Simulation summary

crystal  space group  theory  net magnetic moment [μB per atom]  measured
Ti2IrAl  F-43m, no. 216  r2SCAN  0.5  -
Cs3Gd2Cl9  R-3c, no. 167  r2SCAN+rVV10  0.0  -
Rb2GaNp3O12  R-3m, no. 166  r2SCAN  0.0  -
Hf2Fe3Ge  P63/mmc, no. 194  r2SCAN  0.8  -
Na4FeCl6F  F-43m, no. 216  r2SCAN+U+rVV10  0.0  -
Hg3ReF6  C2/m, no. 12  r2SCAN+rVV10  0.2  -
Sc3CoPd  Fmmm, no. 69  r2SCAN  0.0  -
Ti4Fe3Co2  P-3m1, no. 164  r2SCAN  0.6  -
Hf6VZn5  Cmmm, no. 65  r2SCAN  0.0  -
Sr3U2PuN6  C2/m, no. 12  r2SCAN  0.7  -
CsLaVSe4  P21/m, no. 11  r2SCAN+rVV10  0.1  -
Zr2Fe2RhIrAl2  P-4m2, no. 115  r2SCAN  0.0  -
Ba3Cu2O6  I4/mmm, no. 139  r2SCAN  0.0  -
YTiSi2O7  C2, no. 5  r2SCAN+U  0.1  -
K2Na4Co2O5  P42/mnm, no. 136  r2SCAN+U  0.0  -
Ba2PtGaO6  R-3m, no. 166  r2SCAN  0.1  -
Zr5Au3S  P63/mcm, no. 193  r2SCAN  0.1  -
Na2TcBr6  P21/c, no. 14  r2SCAN+rVV10  0.0  -
EuNpN3  Imma, no. 74  r2SCAN  1.4  -
AlTi4Se8  F-43m, no. 216  r2SCAN  0.0  -
MoCrRhIr  Pmmm, no. 47  r2SCAN  0.4  -
La4GeBi2  I-42d, no. 122  r2SCAN+rVV10  0.2  -
NiIrTeO6  P-31c  r2SCAN+U  0.1  -
Gd2Si2O7  P21/c, no. 14  r2SCAN  0.0  -
PbFeCl5  C2/c, no. 15  r2SCAN+U+rVV10  0.0  -
PbMgNiO4  Imma  r2SCAN+U  0.0  -
LaCo2P2  P4/nmm, no. 129  r2SCAN  0.2  LaCo2P2 (I4/mmm): net moment 0.184 μB/atom (at 2 K, from Arrott plots of the magnetisation, on a single crystal)
Ca2WMoO6  C2/m, no. 12  r2SCAN+U  0.2  -
ZnCr3(SO4)6  R3, no. 146  r2SCAN+U  0.2  -
Co6NiPt  C2/m, no. 12  r2SCAN  1.6  -
GdNi4RhH7  F-43m  r2SCAN  0.5  -
Cs4MnAs2Cl12  R-3m, no. 166  r2SCAN+U+rVV10  0.0  -